DFT-HSE06 predicts that PtTe₃ (space group P4/mmm, no. 123) has a mean density of states in a window of roughly ±0.2 eV centred on EF of 0.358 states/eV per atom.
SevenNet-0 (machine-learned potential) predicts that MgBeSnPbP2As2 (space group P1) has a cell volume per atom of 25.1 Å³/atom.
mBJ predicts that aluminum monoxycarbide (space group P-4m2, no. 115) ((001) biaxial strain, ε∥ = +2%, ε⊥ = 0) has a calculated VBM–CBM gap of 2.25 eV.
PET-OMat-S (machine-learned potential) gives DyZr₂N₃ (space group P-3m1, no. 164) an isotropic shear modulus μ (Hill approximation) of 139.3 GPa, an E_Hill of 340.9 GPa, an elastic stiffness c11 of 377.8 GPa, an elastic stiffness c12 of 107.7 GPa, an elastic stiffness c13 of 126.3 GPa and an elastic stiffness c33 of 376.4 GPa.
v2-sregTM gives Ba₂MgSeO₆ (space group Fm-3m, no. 225) a conduction-band effective mass of 0.30 m_0.
DFT-r2SCAN predicts that MgGa₂SiAs₄ (space group I-42m, no. 121) has a formation energy per atom of -0.43 eV atom⁻¹.
When La2O3 (P-3m1) is measured, the highest zone-centre phonon is 408 cm⁻¹ (single crystal, Raman spectroscopy). DFT-PBEsol predicts that lanthanum oxide (space group Pnma, no. 62) (remark: without LO-TO splitting) has a highest phonon wavenumber at q = 0 (without LO–TO splitting) of 529 cm^-1.
AM05 predicts that TaPt₂ (space group Cmcm, no. 63) has a mean density of states in a window of roughly ±0.2 eV centred on EF of 0.464 states/eV per atom.
PET-OMat-S (machine-learned potential) predicts that ordered Mg₀.₄Hg₀.₆S₀.₂Te₀.₈ (space group R3m, no. 160) has a cell volume per atom of 33.9 Å³/atom.
In the lab, Ca2InSbO6 (P21/c) shows a band gap of 4.5 eV (powder, diffuse reflectance). DFT-HSE06 predicts that Ca2InSbO6 (space group C2/m) has a calculated VBM–CBM gap of 3.86 eV.
DFT-r2SCAN gives ordered Ta₀.₅Nb₀.₅As₀.₅P₁.₅ (space group Cm, no. 8) (remark: without LO-TO splitting) a highest phonon wavenumber at q = 0 (without LO–TO splitting) of 392 cm^-1.
G0W0+BSE gives CsZnBiF₆ (space group P312, no. 149) (biaxial ε∥ = -0.5%, (10-10) plane) a binding energy of the lowest Q = 0 exciton of 1.800 eV, a lowest bright exciton energy of 6.308 eV and a refractive index at λ = 589 nm from the Bethe–Salpeter equation of 1.531.
rigid-ion Morse (force field) gives Li₄TiSnO₆ (space group C2/m, no. 12) a highest phonon frequency at q = 0 for the cell used in the calculation of 755.2 cm^-1.
DFT-HSE06 gives TiSn2 (space group I4/mcm) (remark: without LO-TO splitting) a highest phonon wavenumber at q = 0 (without LO–TO splitting) of 293 cm^-1.
DFT-HSE06 predicts that LuScS2F2 (space group Imma) has a cell volume per atom of 14.6 Å³/atom.
rVV10 predicts that vanadium ditelluride (space group R3m, no. 160) has a mean density of states in a window of roughly ±0.2 eV centred on EF of 0.421 states/eV per atom, an average vF of 1.925 10⁵ m/s, a spin polarization ratio near the Fermi energy of -47.08 % and a max. atomic spin moment ms of 0.999 μB.
DFT-r2SCAN predicts that zinc hexafluorostannate (space group Fm-3m, no. 225) (remark: doubtful) has a directional harmonic mean hole mass ⟨1/mh*⟩⁻¹ of 1.235 m_0.
DFT-PBEsol gives LaGa3Al2 (space group P-3m1) a calculated VBM–CBM gap of 0.00 eV.
DFT-r2SCAN predicts that CaZrIr₂ (space group P4/mmm, no. 123) (biaxial ε∥ = -3%, (001) plane) has a lattice parameter along the a axis of 3.143 angstrom, a c lattice constant of 7.370 angstrom, a ρ of 11.76 g/cm^3, an average nearest-neighbour interatomic distance of 2.821 angstrom, a shortest Ca–X distance (X in the first shell) of 3.035 angstrom and a longest Ca bond length in the first coordination shell of 3.685 angstrom.
DFT-PBEsol gives AuCu2Zn (space group I-4m2) a mean density of states in a window of roughly ±0.2 eV centred on EF of 0.294 states/eV per atom, an average vF of 10.98 10⁵ m/s, an isotropic shear modulus μ (Hill approximation) of 39.47 GPa, an E_Hill of 109.2 GPa, an elastic stiffness c11 of 180.4 GPa and an elastic stiffness c12 of 146.1 GPa.
r2SCAN+D3(BJ) gives Al3ScO6 (space group R-3) a lowest ω_opt(Γ) (< 0 if imaginary) of 25.13 cm^-1, a mean electronic dielectric constant ε∞ of 3.499, an orientationally averaged refractive index in the long-wavelength limit of 1.871 and a birefringence (ne − no) of -0.022.
In experiments on unstrained InSe (γ, R3m), the band gap is 1.25 eV (single crystal, 298 K, PL peak energy, exfoliated multilayer flake about 20 nm thick, photoluminescence). r2SCAN+D3(BJ) gives gamma-InSe (space group R3m) (+1.2% biaxial strain in the (0001) plane) a calculated VBM–CBM gap of 0.59 eV.
PET-OMAD-S (machine-learned potential) gives GaAlAsSb (space group Pmm2) an isotropic shear modulus μ (Hill approximation) of 32.38 GPa, an E_Hill of 81.39 GPa, a Poisson's ratio (Hill) of 0.257, an estimated Vickers hardness (empirical correlation) of 4.889 GPa, a polycrystalline longitudinal sound velocity of 4.574 km/s and a transverse wave speed cT in a polycrystalline solid of 2.616 km/s.
r2SCAN+rVV10 gives PtNi₂Al₃ (space group P4/mmm, no. 123) a mean density of states in a window of roughly ±0.2 eV centred on EF of 0.368 states/eV per atom.
DFT-PBEsol predicts that CaMg₂P₂ (space group P-3m1, no. 164) has a directional harmonic mean hole mass ⟨1/mh*⟩⁻¹ of 0.328 m_0.
DFT-PBEsol predicts that Nb2C (space group P-3m1) (-3.6% uniaxial strain along [0001]) has a mean density of states in a window of roughly ±0.2 eV centred on EF of 0.572 states/eV per atom, an average vF of 3.282 10⁵ m/s, an energy difference ΔE with respect to the unstrained lattice of 21.95 meV/atom and a σ (uniaxial, tension positive) of -13.71 GPa.
DFT-HSE06 predicts that LaNbS₄ (space group C2/c, no. 15) has a cell volume per atom of 23.4 Å³/atom.
SevenNet-0 (machine-learned potential) predicts that HfNbMo (space group Imma, no. 74) has a cell volume per atom of 19.3 Å³/atom.
DFT-r2SCAN predicts that ordered ZnS₀.₄Se₀.₆ (space group Imm2, no. 44) has an εs of 9.1.
evGW0@r2SCAN gives AlCl₂I (space group C2/m, no. 12) (using the GaCl₂I cell parameters) a calculated minimum direct band gap of 6.983 eV.
DFT-HSE06 gives Sc₄PAsBiSb (space group P2/m, no. 10) a mean density of states in a window of roughly ±0.2 eV centred on EF of 0.120 states/eV per atom.
GAM gives YAg₃Ge (space group P4mm, no. 99) a formation energy per atom of -0.01 eV atom⁻¹.